[r²SCAN] CdZnSbAs [Pca21]: V/N = 24 A^3/atom
[GGA-PBEsol] Ir₂Pt₄InSn [P4/mmm, tetragonal]: V/N = 16 A^3/atom
[r2SCAN+rVV10] Ta₃W₄Si₁₄ [C222, orthorhombic], no spin: V/N = 14 A^3/atom
[HSE] Fe₂TiO₅ [C2/c, monoclinic]: V/N = 10 A^3/atom; vs measured: volume 10.43 Å³/atom (diffraction)
[r²SCAN] ThHg₂ [P6₃/mmc, hexagonal]: V/N = 26 A^3/atom; vs measured: volume 25.12 Å³/atom (diffraction)
[r2SCAN0] HgSiO3 [I-4]: V/N = 20 A^3/atom
[r²SCAN] V₃WN₄ [P6̄m2, hexagonal]: V/N = 9 A^3/atom
[r²SCAN] Mg₂AgB₃ [R3̄m, rhombohedral]: V/N = 12 A^3/atom
[GGA-PBEsol] TaGeSb [P4/nmm, tetragonal]: V/N = 19 A^3/atom
[r²SCAN] NaMgBr3 [Pnma]: V/N = 26 A^3/atom
[r²SCAN] CsSnBi [Pnma, orthorhombic]: V/N = 48 A^3/atom
[r²SCAN] ordered Rb₁.₅K₀.₅BaCu [P3, trigonal]: V/N = 64 A^3/atom
[r²SCAN] Ti₁₆Co₁₃ [I4̄3m, cubic]: V/N = 14 A^3/atom
[r²SCAN] CoNi3 [P63/mmc]: V/N = 11 A^3/atom
[r2SCAN+D4] Hg₂S₂O₇ [C2, monoclinic]: V/N = 14 A^3/atom
[r2SCAN+rVV10] La₃SbTe₂ [Immm, orthorhombic]: V/N = 34 A^3/atom